Benchmark for Gd2GeB2O8 (Pbcn)

Volume. Calculations give 10.73 Å³/atom with DFT-r2SCAN. Measurements give 10.67 Å³/atom (293 K, diffraction).